With DD-r²SCANH, we obtain for CsRbBr2Cl4 in R-3m a calculated band gap of 5.24 eV.
With HSE06, we obtain for ZnInPO in Pmc21 (-0.75% uniaxial strain along [100]) (remark: doubtful) a calculated band gap of 0.38 eV.
Calculations on Pt7Al in Fm-3m, cubic (+3% uniaxial strain along [111], other dimensions held) with HSE06 yield a calculated band gap of 0.00 eV.
Calculations on MgHgZn2TeSe3 in P1, triclinic with HSE06 yield a calculated band gap of 1.73 eV.
Calculations on InSiTe3 in C2/m, monoclinic with evGW0@PBEsol yield a calculated band gap of 1.00 eV.
With HSE06, we obtain for MoZrSeTe3 in P3m1, trigonal (+1.5% shear strain between [11-20] and [0001]) a calculated band gap of 0.00 eV.
With HSE06+D3(BJ), we obtain for Bi3SbS2Te4 in R3m, rhombohedral a calculated band gap of 0.98 eV.
With MS-B86bl, we obtain for Lu3O in P63/mcm, hexagonal a calculated band gap of 0.00 eV.
Calculations on lead(II) zirconate (PbZrO3) in Amm2, orthorhombic (+1.5% shear strain between [100] and [010]) with RS-DDH+SOC yield a calculated band gap of 3.69 eV.
Calculations on LaRuSn in P4/nmm, tetragonal with r²SCAN+rVV10 yield a calculated band gap of 0.00 eV.
Calculations on a freestanding sheet of cadmium diiodide (CdI2) with WC yield a calculated band gap of 2.42 eV.
Calculations on CuNiO2 in Pmmm, orthorhombic (+0.5% uniaxial strain along [010]) with HSE06 yield a calculated band gap of 0.00 eV. In experiments on CuNiO2 (phase not stated), the band gap is 2.4 eV (sol-gel film, grain size 115 nm).
Calculations on AgFeSnSe4 in Imma, orthorhombic (+2% biaxial strain in the (001) plane, other dimensions held) with PBEsol+DMFT yield a calculated band gap of 0.00 eV.
With HSE06, we obtain for RbBaCl3 in R-3, rhombohedral a calculated band gap of 6.51 eV.
With HSE06, we obtain for Ag2ScAlO4 in P2/m, monoclinic a calculated band gap of 3.00 eV.
Calculations on Mg5Zn in Amm2, orthorhombic (+1% biaxial strain in the (100) plane) with HSE06 yield a calculated band gap of 0.00 eV.
With HSE06+D3(BJ), we obtain for Bi2Sb2Se3Te3 in P2/m, monoclinic a calculated band gap of 0.28 eV.
Calculations on chromium(IV) oxide (CrO2) in R3m, rhombohedral with vdW-DF-cx yield a calculated band gap of 0.20 eV.
With r²SCANh, we obtain for C28H14O6 in P21/c a calculated band gap of 1.13 eV.
With DD-RSH-CAM, we obtain for hafnium germanate (HfGeO4) in Cmmm, orthorhombic a calculated band gap of 4.65 eV.
With DD-r²SCANH, we obtain for zinc orthosilicate-V a calculated band gap of 5.33 eV. As measured, Zn2SiO4 (willemite, R-3) has a band gap of 5.4 eV.
With HSE06, we obtain for tetragonal silver gallium disulfide (remark: doubtful: two programs disagree under PBEsol) a calculated band gap of 2.30 eV. Experimentally, it has a band gap of 2.7 eV (77 K, photoluminescence excitation).
With AM05, we obtain for Fe3Ge in Fm-3m, cubic (spins ferromagnetic) a calculated band gap of 0.00 eV.
With LDA, we obtain for MoNiAg2Al6 in Amm2, orthorhombic (at 9 GPa) a calculated band gap of 0.00 eV.